Computed values

Compound & Symmetry & System & Functional & Remark & Result & measured \\
\hline
PbSi$_{3}$C$_{4}$ & #215 & - & PET-OMAD-S (machine-learned potential) & - & volume 12.0 Å³/atom & - \\
Pb$_{4}$Se$_{3}$Te & #12 & under biaxial strain of +1.5% in the (100) plane & PET-MAD-S 1.6 (machine-learned potential) & - & volume 31.3 Å³/atom & - \\
SnSi$_{4}$CGe$_{4}$ & #8 & +1.6% biaxial strain in (001), no Poisson relaxation & GGA-PBEsol & - & density of states within about 0.2 eV of the Fermi level 0.082 states/eV per atom; energy relative to the unstrained cell 5.973 meV/atom; mean in-plane stress, positive in tension 3.018 GPa & - \\
Li$_{4}$NCl & #166 & under biaxial strain of -2% in the (0001) plane & GGA-PBEsol & - & strain normal to the (0001) plane 0.857 % & - \\
HgTiN$_{2}$ & #194 & - & GGA-PBEsol & - & density 7.075 g/cm³; mean distance to the nearest neighbour 2.079 Å; lattice constant a 3.186 Å; lattice constant c 14.76 Å; mean distance from the Hg site to its 6 nearest neighbours 3.186 Å & - \\
Ge$_{3}$Si$_{3}$N$_{8}$ & #146 & - & GGA-PBEsol & - & theoretical band gap 3.05 eV & - \\
CsSrBr3 & P1 & at 4 GPa & GGA-PBE & - & mean electron effective mass 0.35 m_e & - \\
Ge$_{3}$Si & #12 & under biaxial strain of +1.6% in the (100) plane & GFN1-xTB (tight binding) & doubtful: the gap is so narrow that the bands may be crossed or inverted & theoretical smallest direct gap 0.225 eV & - \\
HgCl & #139 & - & r2SCAN+D3(BJ) & - & density 7.192 g/cm³; mean distance to the nearest neighbour 2.458 Å; lattice constant c 11.04 Å; mean distance from the Cl site to its first shell of neighbours 2.458 Å & density = 7.15 g/cm³ (calomel, tetragonal), a = 4.45, c = 10.89 Å (calomel, tetragonal) \\
PbSnSSe & #6 & under biaxial strain of -2% in the (001) plane & GW (G0W0 from PBE) & - & theoretical band gap 0.52 eV & - \\
GeSb$_{2}$Te$_{4}$ & #166 & under biaxial strain of +1.5% in the (10$\bar{1}$0) plane & GGA-PBEsol & - & energy relative to the unstrained cell 2.774 meV/atom; mean in-plane stress, positive in tension 1.020 GPa & - \\
Al$_{2}$Nb & #70 & - & GGA-PBEsol & - & density of states within about 0.4 eV of the Fermi level 0.560 states/eV per atom & - \\
Mo$_{2}$S$_{3}$Te & #156 & - & r2SCAN+D3(BJ) & doubtful: the gap is so narrow that the bands may be inverted & mean electron effective mass 0.58 m_e & - \\
HfZrC$_{2}$ & #166 & under biaxial strain of -1.5% in the (0001) plane & GGA-PBEsol & - & strain normal to the (0001) plane 0.874 % & - \\
MgZn2Te3 & P3m1 & - & WC & - & mean electron effective mass 0.10 m_e & - \\
ZrCoBi & F-43m & +1.5% uniaxial strain along [110] & B3LYP & - & theoretical band gap 1.83 eV & - \\
SMoO6 & P21/m & - & GGA-PBEsol & - & mean distance from the S site to its 5 nearest neighbours 1.633 Å & - \\
Pb$_{3}$ZrSn$_{2}$O$_{9}$ & #99 & lattice fixed to that of Pb$_{3}$ZrTi$_{2}$O$_{9}$ & r²SCAN & - & theoretical band gap 2.79 eV & - \\
NbSe$_{2}$F & #19 & - & GGA-PBEsol & - & mean electron effective mass 0.64 m_e & - \\
Ba$_{3}$CdTa$_{2}$O$_{9}$ & #164 & under biaxial strain of +1.5% in the (0001) plane & HSE06@PBE & - & theoretical band gap 5.14 eV & - \\
NbTi$_{3}$O$_{8}$ & #21 & under biaxial strain of -1% in the (001) plane & GGA-PBE & - & longest distance from O to its first shell of neighbours 2.015 Å; strain normal to the (001) plane 1.114 % & - \\
tetragonal HfO$_{2}$ & - & - & WC & doubtful: it includes the strain energy of another functional's geometry & energy relative to the P21/c structure 40.94 meV/atom & - \\
KYS$_{2}$ & #166 & lattice fixed to that of KBiS$_{2}$ & HSE06@PBE & - & theoretical band gap 3.59 eV & KYS2 (R-3m): band gap = 4.01 eV (doped, band edge in photoluminescence excitation) \\
MgZn$_{4}$Se$_{2}$Te$_{3}$ & #119 & - & PET-MAD-S 1.6 (machine-learned potential) & - & lowest optical phonon at the zone centre (negative if imaginary) 44.14 cm⁻¹ & - \\